Simulation summary

crystal  theory  result  expt.
naquite (iron monosilicide)  PBE0  calculated min. direct gap 1.02 eV  smallest direct gap 0.07 eV (cubic FeSi (B20), single crystal, 7 K, spectroscopic ellipsometry)
cubic perovskite strontium metagermanate  BLYP  rigidity modulus μ of the isotropic aggregate 105 GPa; isotropic Young's modulus 253 GPa; ν (polycrystalline) 0.201; stiffness matrix element C11 243 GPa; stiffness matrix element C12 90.0 GPa; stiffness matrix element C13 90.0 GPa  -